Ag-Cu-Al compound AgCuAl$_{4}$ [#166] by LDA -> computed band gap 0.00 eV
magnesium copper indium sulfide (MgCu$_{2}$In$_{2}$S$_{5}$) [#8] by HSE06 -> atomic volume 21.8 Å³/atom
BaLiSi [P63/mmc] by AM05 -> enthalpy of formation -0.14 eV atom⁻¹
Sc-Mo compound ScMo$_{5}$ [#12], pressure: 6 GPa by WC -> atomic volume 15.6 Å³/atom
stannite Ag$_{2}$CdSnSe$_{4}$, (110) in-plane biaxial strain of +1.5% by r2SCAN -> min. optical phonon freq. at Γ (imag. as negative) 29.36 cm^-1
CuAl3 [P2/c] by PBEsol -> computed band gap 0.00 eV
W-Pd compound WPd$_{4}$ [#87] by MACE-MPA-0 (machine-learned potential) (remark: without LO-TO splitting) -> ω$_{max}$(Γ) 200 cm^-1
rhombohedral potassium metaniobate [#160], (10$\bar{1}$0) in-plane biaxial strain of +0.5% by PBEsol (remark: without LO-TO splitting) -> ω$_{max}$(Γ) 575 cm^-1; vs expt.: unstrained KNbO3 (R3m): highest zone-centre phonon = 600 cm⁻¹ (A1(TO) frequency)
calcium magnesium dioxide [#59] by r²SCAN+D3(BJ)-ATM -> min. optical phonon freq. at Γ (imag. as negative) 116.3 cm^-1, average electronic part of the relative permittivity 3.370, long-wavelength refractive index n$_{∞}$ averaged over polarisation directions 1.836
Ag-Al compound Ag$_{4}$Al [#71], pressure: 5 GPa by PBEsol -> min. optical phonon freq. at Γ (imag. as negative) 68.05 cm^-1
zinc carbodiimide [#122], pressure: 2 GPa by PBEsol (remark: without LO-TO splitting) -> ω$_{max}$(Γ) 2107 cm^-1
Y-Co-Pd compound Y$_{3}$Co$_{2}$Pd [#123] by HSE06 -> DOS within ~0.4 eV of E$_{F}$ 0.421 states/eV per atom, near-E$_{F}$ spin polarization 22.35 %, largest local magnetic moment (spin contribution) 1.609 μB
Ga2SeS [R3m] by PBEsol on HSE06 bands+SOC -> electron mobility averaged over all directions at 300 K 102.4 cm² V⁻¹ s⁻¹, basal-plane electron mobility at 300 K 101.4 cm² V⁻¹ s⁻¹, c-axis component of the electron mobility tensor at 300 K 104.3 cm² V⁻¹ s⁻¹, hole mobility μ$_{h}$ at 300 K (averaged over directions) 79.39 cm² V⁻¹ s⁻¹, mobility of holes parallel to the basal plane at T = 300 K 27.42 cm² V⁻¹ s⁻¹, μ$_{h}$,c (300 K) 183.3 cm² V⁻¹ s⁻¹; vs expt.: Ga2SeS (alloy, P63/mmc): electron mobility = 80 cm²/(V s) (1.5e+12 carriers per cm³, 295 K, Hall mobility, Hall effect)
tin aluminum tantalum oxide (Sn$_{2}$AlTaO$_{6}$) [#148] by PBEsol -> theoretical density 7.612 g/cc, average nearest-neighbor distance 2.060 Å, lattice parameter a 5.523 Å, c-axis length 13.41 Å, average Sn-site bond length (12 nearest neighbors) 2.759 Å
zirconium titanium arsenide (ZrTiAs) [#139] by PBEsol -> atomic volume 17.2 Å³/atom
barium platinum phosphide (Ba$_{4}$PtP) [#10], +1% biaxial (010) strain at constant perpendicular cell length by rSCAN -> DOS within ~0.2 eV of E$_{F}$ 0.643 states/eV per atom
Hf-Nb-Pd-In compound Hf$_{2}$Nb$_{2}$PdIn [#6] by WC -> atomic volume 18.7 Å³/atom
lanthanum orthotantalate [#88], (001) in-plane biaxial strain of +2.4% by HSE06 -> min. optical phonon freq. at Γ (imag. as negative) 80.87 cm^-1
B33 NiTi [Cmcm] by LDA (remark: without LO-TO splitting) -> ω$_{max}$(Γ) 265 cm^-1
magnesium zinc oxide (Mg$_{4}$Zn$_{3}$O$_{7}$) [#139] by LDA -> hole effective mass (harmonic mean over directions) 0.840 m_0
SnWSSe$_{3}$ [#156] by rVV10 -> min. optical phonon freq. at Γ (imag. as negative) -28.48 cm^-1
Ca-La-Pr-Zn compound CaLaPrZn [#139] by MACE-MPA-0 (machine-learned potential) -> atomic volume 33.1 Å³/atom
zinc bismuth iodide (ZnBiI) [#63] by SevenNet-l3i5+D3(BJ) (machine-learned potential) (remark: doubtful: it relaxed to a cell whose proportions differ from the given one's by over 8%) -> enthalpy of formation -0.25 eV atom⁻¹
SnPbSi$_{2}$Te$_{6}$ [#149] by HSE06 (remark: doubtful: it includes the strain energy of another functional's geometry) -> enthalpy of formation -0.21 eV atom⁻¹
Zn$_{6}$SeTe$_{5}$ [#146] by MACE-MPA-0+D3(BJ) (machine-learned potential) -> atomic volume 27.6 Å³/atom
GeTe3 [P4/mmm] by r²SCAN+SOC (remark: doubtful) -> DOS within ~0.2 eV of E$_{F}$ 0.396 states/eV per atom
Pd4AgGaP [P4/mmm] by PBEsol -> min. optical phonon freq. at Γ (imag. as negative) 78.11 cm^-1
CaLa$_{2}$SbN [#123] by HSE06 -> DOS within ~0.2 eV of E$_{F}$ 0.532 states/eV per atom
barium strontium platinum germanide (BaSrPt$_{2}$Ge$_{6}$) [#38] by r2SCAN -> atomic volume 21.1 Å³/atom
titanium zirconium tin phosphide (TiZrSn$_{2}$P$_{2}$) [#99] by PET-MAD-S 1.6 (machine-learned potential) -> enthalpy of formation -0.47 eV atom⁻¹
Pb4Se2STe [Cmmm] by SevenNet-l3i5 (machine-learned potential) -> atomic volume 30.6 Å³/atom
InO [I4/mmm] by optB88-vdW -> computed lowest direct band-gap energy E$_{dir}$ 0.483 eV